DFT results

At the PBE level, a C dopant on a N site (next to 2 B) in a sheet of AlBN$_{2}$ (1 in 16) shows a valence band maximum below the vacuum level of 5.2 eV.

At the PBEsol+D3 level, a 2D sheet of SiS$_{2}$ (space group P2$_{1}$/c) (2 layers) shows a valence band maximum below the vacuum level of 6.5 eV.

At the revPBE level, the (11-20) surface of GaAl3N3P (space group P3m1) (8.3 Å film) shows a valence band maximum below the vacuum level of 4.4 eV.

According to PBEsol, the Hg$_{2}$SSe (11$\bar{2}$0) surface (space group P3m1) (6.4 Å film) has a valence band maximum below the vacuum level of 5.7 eV.

At the MS2 level, the chalcopyrite InAgSe$_{2}$ (110) surface (13.1 Å film) shows a valence band maximum below the vacuum level of 5.7 eV.

At the HSE06@PBE level, the (001) surface of Na3AsS4 (space group P-421c) (7.2 Å film) shows a valence band maximum below the vacuum level of 7.0 eV.

According to r2SCAN+rVV10, a 2D sheet of rhombohedral Sb$_{2}$Se$_{3}$ (1 layer) has a valence band maximum below the vacuum level of 5.6 eV. Measurements on Sb2Se3 (orthorhombic, Pbnm setting, Pnma) find an ionisation energy of 5.13 eV ((100) face, XPS valence band edge and secondary electron cut-off).

At the PBEsol level, the AlIn$_{2}$As$_{3}$ (100) surface (space group I$\bar{4}$m2) (8.4 Å film) shows a valence band maximum below the vacuum level of 5.0 eV.